At the DFT-r2SCAN level, W2N (ditungsten nitride) (P-31m) shows a density of states within about 0.2 eV of the Fermi level of 0.518 states/eV per atom. According to DFT-PBE, Sr2Cl2BrI (R3m) (+3.6% biaxial strain in the (0001) plane) (remark: doubtful) has a hole mass (harmonic mean over directions) of 1.666 m_e. According to DFT-PBE, ScFeRh (Imma) (-1.5% biaxial strain parallel to (001)) has a longest distance from Fe to its first shell of neighbours of 2.542 Å and a strain normal to the (001) plane of 1.592 %. According to DFT-PBEsol, alpha-quartz germanium dioxide (P3_121) has a lattice constant a of 4.988 Å, a lattice constant c of 5.692 Å, a density of 4.250 g/cm³ and a mean distance to the nearest neighbour of 1.754 Å. Experimentally, it has a = 4.987, c = 5.652 Å (alpha-quartz type, 300 K, diffraction) and a density of 4.25 g/cm³ (hexagonal, 298 K). At the DFT-PBEsol level, ZrMoO6 (Pmm2) (-3% biaxial strain parallel to (100)) shows a density of states within about 0.2 eV of the Fermi level of 0.938 states/eV per atom and a mean in-plane stress, positive in tension of -8.384 GPa. According to PBE+D3(BJ), PbSb2O6 (R3) has a volume of 14.7 Å³/atom. As measured, PbSb2O6 (P-31m) has a volume of 14.54 Å³/atom (diffraction). At the DFT-r2SCAN level, ordered Ta0.5Nb0.5VN2 (Pmm2) (+2% biaxial strain parallel to (001)) shows a computed band gap of 0.00 eV. According to DFT-r2SCAN, ordered W0.6Mo0.4N (Cm) (+0.5% biaxial strain parallel to (100)) has a density of states within about 0.2 eV of the Fermi level of 0.497 states/eV per atom, an energy relative to the unstrained cell of 0.864 meV/atom and a mean in-plane stress, positive in tension of 2.734 GPa.